DFT results

[DFT-LDA] Cd2HgS2Te [No. 44], -1.5% biaxial strain in the (010) plane: volume = 27 Å3/atom
[PET-OMat-S+D3(BJ) (machine-learned potential)] ZnCdSSe [Cm]: volume = 24 Å3/atom
[PBEsol+D3(BJ)] Zn3PCl2I [No. 6]: volume = 24 Å3/atom
[DFT (r2SCAN)] BeZnS2 [No. 122]: volume = 17 Å3/atom
[HISS] Ba2LaRuO6 [No. 148], -1.5% biaxial strain in the (0001) plane (remark: not the ground state): volume = 15 Å3/atom [experiment: unstrained Ba2LaRuO6 (P-1): volume = 15.59 Å³/atom (diffraction)]
[TM] BaAlGa2Si [I4mm]: volume = 21 Å3/atom
[DFT (PBEsol)] CaO [Pm-3m]: volume = 12 Å3/atom [experiment: CaO (Fm-3m): volume = 13.95 Å³/atom (298 K, diffraction)]
[DFT (PBEsol)] YMgRh2Ge2 [No. 164]: volume = 17 Å3/atom